First-principles data

Within PBE+D3, CuAu-ordered GaAlAs2 (P-4m2, #115) is found to have a V/N of 23.4 Å^3/atom.
Within PBE, Ge (Cmcm, #63) is found to have a ρ_calc of 4.667 g cm⁻³, a mean nearest-neighbour distance of 2.483 Å, a lattice parameter a of 4.078 Å, a b-axis lattice constant of 11.32 Å, a c of 13.44 Å and a minimum distance from Ge to any other atom of 2.479 Å. Experimentally, Ge (fcc, Fd-3m) has a density of 5.32 g/cm³ (293 K).
Zr2Ni2GeSi3 (Pm) was studied in RPBE, where its DOS within ~0.2 eV of E_F equals 0.557 states/eV per atom.
BaSn (Cmcm, #63) was studied in LDA+SOC, where its DOS within ~0.2 eV of E_F equals 0.409 states/eV per atom and its ⟨v_F⟩ equals 3.250 10⁵ m/s.
PbZrO2Se (P4/mmm, #123) (under 7.5 GPa) was studied in PBE, where its V/N equals 18.2 Å^3/atom.
Within r2SCAN, LuCuSSe (I41md, #109) is found to have a directionally averaged hole effective mass (harmonic mean) of 0.726 mₑ.
Within r2SCAN+rVV10, Hf6CN5 (P-3m1) is found to have a DOS within ~0.4 eV of E_F of 0.264 states/eV per atom.
hcp Ni was studied in rSCAN, where its V/N equals 10.5 Å^3/atom. Experimentally, Ni (Fm-3m) has a volume of 10.94 Å³/atom (diffraction).
PtNi7 (C2/m, #12) was studied in WC, where its DOS within ~0.2 eV of E_F equals 1.562 states/eV per atom, its spin polarization near E_F equals -74.61 % and its maximum local spin moment equals 0.726 Bohr magnetons.
In3GaS4 (I422, #97) was studied in PBEsol, where its theoretical band-gap energy equals 0.00 eV.
Si5C4Ge (Imm2) was studied in PBEsol, where its DOS within ~0.2 eV of E_F equals 0.097 states/eV per atom.
YLuO3 (R-3c) was studied in HSE06@PBE, where its theoretical lowest direct band-gap energy E_dir equals 5.379 eV.
Within LDA, TiCu (P4/nmm) (-3% biaxial strain in the (001) plane) is found to have a V/N of 13.1 Å^3/atom. Measurements on unstrained TiCu (P4/nmm) find a volume of 14.22 Å³/atom (diffraction).
Cd5ZnO6 (P-3m1, #164) was studied in PBEsol, where its V/N equals 12.4 Å^3/atom.
Within PET-MAD-S 1.6 (machine-learned potential), wurtzite MgTe (P63mc, #186) is found to have a V/N of 33.8 Å^3/atom. Experiment gives it a volume of 32.42 Å³/atom (diffraction).
TlInNP (R3m) was studied in PET-MAD-S 1.6 (machine-learned potential), where its softest optical mode frequency at q = 0 (negative if unstable) equals 51.41 cm⁻¹.